According to PBEsol with the coupling to phonons, Na3Mg (Pm-3m) has a linear specific heat coefficient of 5.73 mJ/(mol K²). According to r2SCAN, Ag2S (No. 63) has a volumetric mass density of 6.73 g/cm^3 and an energy above the convex hull of competing phases of -44 meV per atom. As measured, Ag2S (P21/c) has a density of 7.3 g/cm³ (293 to 298 K). According to HSE06, CsAsO2 (No. 57) has a theoretical smallest valence-to-conduction band separation at the same k-point of 5.11 eV. According to r2SCAN, Li5SbSe (No. 123) has a ΔE_f of -1.00 eV/atom. At the r2SCAN level, Cs2PdI2Cl4 (No. 139) shows a volume of 33.6 Å³ per atom. Measurements on it find a volume of 33.15 Å³/atom (diffraction). According to r2SCAN, spinel Lu2MgSe4 has an electronic contribution to the dielectric constant of 5.71. According to r2SCAN+rVV10, LiCaBi2I (P4/nmm) has a ΔE_f of -0.88 eV/atom. At the HSE06, on the structure from r2SCAN level, scheelite-type KReO4 shows a high-frequency dielectric constant (HSE06) of 2.59.